cubic LiOsSnTa in F-43m was studied in PET-OMAD-S (machine-learned potential), where its Voigt–Reuss–Hill shear modulus equals 68.83 GPa, its Hill Young's modulus E$_H$ equals 183.1 GPa, its elastic stiffness c11 equals 232.3 GPa, its elastic stiffness c12 equals 152.8 GPa, its elastic stiffness c44 equals 99.39 GPa and its Poisson's ratio (Hill) equals 0.330.

Within r²SCAN+D4, BaCuAlH6 in F-43m is found to have an average DOS within approximately ±0.2 eV of the Fermi level of 0.071 states/eV per atom.

Measurements on unstrained GaSe (R3m) find a band gap of 2.1 eV (Photoluminescence). Within r²SCANh, 3R-gallium(II) selenide (+1% uniaxial strain along [11-20]) is found to have a theoretical minimum direct band gap of 1.875 eV.

monoclinic Ba$_2$GeS$_3$ in C2/c (on the lattice of Sr2GeS3) was studied in HSE03, where its theoretical minimum direct band gap equals 2.432 eV and its median of the optical transition energies equals 5.492 eV.

Within r²SCAN, antifluorite dimagnesium carbide (-1.5% biaxial strain in the (001) plane) is found to have a volume per atom of 12.8 Å3/atom.

rhombohedral LiSe$_2$V in R3m was studied in GGA-PBEsol, where its elastic stiffness c13 equals 33.32 GPa, its elastic stiffness c33 equals 110.0 GPa, its elastic stiffness c44 equals 41.05 GPa, its Poisson's ratio (Hill) equals 0.217, its polycrystalline longitudinal elastic wave velocity v$_l$ equals 4.957 km s⁻¹ and its transverse acoustic velocity v$_T$ in polycrystalline form equals 2.978 km s⁻¹.

cubic AgMgPd$_2$ in Fm-3m was studied in r²SCAN, where its lattice parameter a equals 6.329 angstrom, its volumetric mass density equals 9.040 g/cm³ and its average nearest-neighbour interatomic distance equals 2.740 angstrom.

Within SCAN, Sc3AlO6 in R3 (remark: doubtful) is found to have an orientationally averaged effective hole mass (harmonic average) of 1.417 m_e.